Relaxed structures from a DFT study of interstitial As in BeO (P63mc)

They can include metastable forms and reference structures, such as a clean host or a free molecule. Learned potentials proposed many of the starting structures, and made any amorphous part.

A periodic cell (AsBe52O52, charge +5), relaxed in r2SCAN with forces of up to 0.42 eV/Å left:
105
Lattice="6.7271 6.991 0 -2.6908 9.3213 0 4.0363 2.3303 8.741" pbc="T T T"
Be 1.346 3.89 0.021
Be -0.006 6.21 0.015
Be 2.684 6.226 0.016
Be 1.354 8.548 0.024
Be 2.693 10.87 0.034
Be 5.369 10.881 0.017
Be 1.348 13.197 0.025
Be 4.003 8.573 0.082
Be 0.034 10.886 0.096
Be 4.036 13.163 0.089
As 6.72 6.993 0.739
O 1.346 3.87 1.683
O 4.043 3.894 1.726
O -0.01 6.229 1.655
O 2.706 6.219 1.657
O 4.035 8.548 1.711
O 1.323 8.552 1.685
O 2.684 10.875 1.738
O 5.393 10.863 1.661
O 4.028 13.196 1.738
O 5.48 6.27 1.823
O 6.729 8.427 1.825
O -1.452 8.604 1.825
O 0.005 10.88 1.78
Be 2.681 3.137 2.183
Be 3.99 5.449 2.188
Be 1.342 5.455 2.185
Be 0.04 7.725 2.202
Be 2.673 7.761 2.204
Be 1.362 10.075 2.194
Be 4.058 10.105 2.208
Be 6.724 10.153 2.194
Be 2.691 12.417 2.18
Be 5.414 12.407 2.212
Be 5.247 7.847 2.433
Be -1.246 10.157 2.441
Be 4.039 14.613 2.432
O 1.341 5.455 3.834
O 4.051 5.47 3.847
O -0.023 7.76 3.843
O 2.684 7.766 3.844
O 6.726 10.086 3.83
O 4.056 10.086 3.869
O 5.405 12.416 3.857
O 2.699 3.121 4.025
O 5.36 7.78 3.959
O 8.078 7.771 3.984
O 1.348 10.093 4.02
O 2.699 12.426 4.027
O 4.043 14.735 3.961
Be 4.049 3.973 4.242
Be 2.76 10.831 4.248
Be 1.24 3.959 4.351
Be 2.668 6.232 4.376
Be 5.395 6.231 4.447
Be 1.332 8.421 4.362
Be 4.003 8.528 4.433
Be 6.69 8.578 4.447
Be -0.035 10.856 4.352
Be 5.406 10.877 4.386
Be 4.161 13.218 4.424
Be 6.732 13.2 4.408
Be 5.394 15.499 4.457
Be 2.646 3.168 5.888
Be 1.357 10.032 5.918
Be 2.733 12.448 5.902
O 2.665 6.245 6.02
O 1.323 8.513 6.027
O 4.019 8.519 6.049
O 5.424 10.879 6.027
O 8.05 10.906 6.015
O 4.043 3.917 6.128
O 5.407 6.229 6.06
O 6.695 8.568 6.059
O 9.416 8.551 6.126
O 2.71 10.86 6.131
O 4.062 13.188 6.06
O 6.723 13.207 6.064
O 5.369 15.491 6.07
Be 4.024 5.661 6.517
Be 7.871 7.65 6.529
Be 4.23 9.997 6.513
Be 2.664 7.78 6.6
Be 5.37 7.772 6.609
Be 6.75 10.115 6.605
Be 5.408 12.419 6.61
Be 8.061 12.451 6.591
Be 4.028 14.724 6.622
Be 6.717 14.734 6.616
Be 4.039 3.999 7.778
Be 9.326 8.495 7.771
Be 2.794 10.823 7.783
O 4.028 5.487 8.147
O 4.085 10.084 8.145
O 8.041 7.74 8.152
O 2.663 7.796 8.241
O 5.38 7.767 8.241
O 6.762 10.109 8.243
O 8.078 12.413 8.246
O 6.716 5.402 8.271
O 9.521 10.042 8.331
O 2.596 12.373 8.347
O 5.363 12.431 8.269
O 6.737 14.773 8.273
O 8.075 17.205 8.337

A periodic cell (AsBe52O52, charge +2, net moment 1 μB), relaxed in r2SCAN with forces of up to 0.34 eV/Å left:
105
Lattice="6.7271 6.991 0 -2.6908 9.3213 0 4.0363 2.3303 8.741" pbc="T T T"
Be 1.375 3.902 0.007
Be 0.01 6.213 0.005
Be 2.688 6.205 0.005
Be 1.314 8.539 0.012
Be 0.041 10.855 0.007
Be 2.677 10.892 0.001
Be 1.343 13.182 0.016
Be 5.37 9.08 1.212
O 0.296 1.835 1.415
O 3.826 8.747 1.489
O 5.354 5.849 1.6
O -1.348 8.512 1.642
O 5.395 10.711 1.614
O 4.015 3.826 1.669
O 1.423 3.969 1.671
O 0.001 6.183 1.661
O 2.725 6.243 1.665
O 1.312 8.531 1.661
O 0.037 10.849 1.662
O 2.646 10.916 1.662
O 4.08 13.098 1.657
Be 2.71 3.075 2.201
Be 3.948 5.319 2.216
Be 1.377 5.483 2.205
Be 0.005 7.744 2.195
Be 2.664 7.791 2.175
Be -1.253 10.08 2.182
Be 1.339 10.083 2.202
Be 6.907 10.211 2.241
Be 2.672 12.42 2.208
Be 5.414 12.39 2.194
Be 4.131 14.583 2.207
Be 3.881 10.17 2.257
As 5.753 7.417 2.469
O -0.007 7.747 3.839
O 2.702 7.769 3.829
O 4.03 10.069 3.849
O 6.747 10.059 3.846
O 5.397 12.374 3.82
O 2.693 3.087 3.86
O 1.358 5.431 3.852
O 4.043 5.407 3.866
O 8.082 7.761 3.86
O 1.343 10.082 3.853
O 2.693 12.406 3.858
O 4.039 14.704 3.864
O 5.337 7.684 4.226
Be 4.035 3.843 4.395
Be 1.374 3.886 4.398
Be 2.692 6.218 4.378
Be 1.333 8.53 4.377
Be 5.382 10.846 4.388
Be 0.02 10.866 4.403
Be 2.674 10.858 4.398
Be 4.054 13.142 4.393
Be 6.73 13.189 4.375
Be 5.394 15.507 4.401
Be 3.961 8.554 4.474
Be 6.81 8.562 4.513
Be 5.377 6.05 4.558
O 2.696 6.223 6.013
O 1.337 8.536 6.023
O 2.693 10.853 6.023
O 5.38 10.854 6.017
O 8.077 10.868 6.049
O 4.059 13.178 6.021
O 6.723 13.197 6.013
O 5.38 15.524 6.036
O 4.036 3.865 6.055
O 5.397 6.152 6.118
O 4.015 8.547 6.085
O 6.749 8.54 6.084
O 9.42 8.55 6.065
Be 4.023 5.437 6.549
Be 2.728 12.393 6.527
Be 8.069 12.447 6.516
Be 2.691 3.108 6.554
Be 8.08 7.744 6.588
Be 2.676 7.777 6.562
Be 5.379 7.751 6.594
Be 1.352 10.082 6.559
Be 4.034 10.092 6.583
Be 6.706 10.088 6.558
Be 5.397 12.408 6.559
Be 4.062 14.718 6.601
Be 6.725 14.749 6.559
O 6.734 5.412 8.236
O 4.032 5.481 8.161
O 2.689 7.781 8.21
O 5.388 7.766 8.229
O 8.064 7.755 8.217
O 4.033 10.087 8.221
O 6.674 10.074 8.18
O 2.756 12.388 8.159
O 5.405 12.413 8.21
O 8.073 12.461 8.161
O 6.725 14.76 8.212
O 8.074 17.081 8.207
O 9.425 10.164 8.351
Be 4.217 3.928 8.556
Be 7.903 10.907 8.603
Be 9.417 13.26 8.619
Be 9.409 8.482 8.701
Be 2.7 10.848 8.726
Be 8.068 15.518 8.737
